crystal  symmetry  system  lab value  method  remark  highest zone-center phonon [cm⁻¹]
WPt3  I4/mmm, No. 139  -  -  r²SCAN  without LO-TO splitting  182
SrPbHf2O6  P4/mmm, No. 123  -  -  GGA-PBEsol  without LO-TO splitting  781
PbGeC2  P-4m2, No. 115  uniaxial [110] strain of -2%  -  GGA-PBE  without LO-TO splitting  623
rock-salt InN  -  -  InN (F-43m): highest zone-centre phonon = 457 cm⁻¹ (film, Raman scattering)  r²SCAN  without LO-TO splitting  284
HfSSe  P2/m, No. 10  biaxial ε∥ = +1.5%, (100) plane  -  MACE-MPA-0+D3(BJ) (machine-learned potential)  without LO-TO splitting  300
Ti2MoAl  Fm-3m, No. 225  -  -  GGA-PBE  without LO-TO splitting  329
tetradymite-type Sb2SeTe2  -  -  highest zone-centre phonon = 168 cm⁻¹ (rhombohedral tetradymite-type, 300 K, polarised micro-Raman)  PBE+D3(BJ)  without LO-TO splitting  179
fluorite-type CoSi2  Fm-3m, No. 225  -  -  r²SCAN  without LO-TO splitting  351
rock-salt RbF  Fm-3m  -  highest zone-centre phonon = 156 cm⁻¹ (far-infrared reflection)  r²SCAN  without LO-TO splitting  160
MgZnZr4O10  Amm2  -  -  SevenNet-0 (machine-learned potential)  without LO-TO splitting  673
glaserite-type K3NaCr2O8  -  -  highest zone-centre phonon = 943.5 cm⁻¹ (powder, 297 K, infrared absorption)  GGA-PBE  without LO-TO splitting  959
Al3BN4  P-43m, No. 215  -  -  GGA-PBEsol  without LO-TO splitting  759
SrIn2Si2  P4mm  -  -  PET-OMat-S (machine-learned potential)  without LO-TO splitting  284
CuCrS2  R3m, No. 160  biaxial ε∥ = +3%, (0001) plane  -  PET-OMat-S (machine-learned potential)  without LO-TO splitting  380
PbSO4  Pmn21  -  PbSO4 (Pnma): highest zone-centre phonon = 1157 cm⁻¹ (Raman)  SevenNet-l3i5 (machine-learned potential)  without LO-TO splitting  1046
ordered CdS0.5Se0.5  P-4m2, No. 115  -  -  GGA-PBE  without LO-TO splitting  236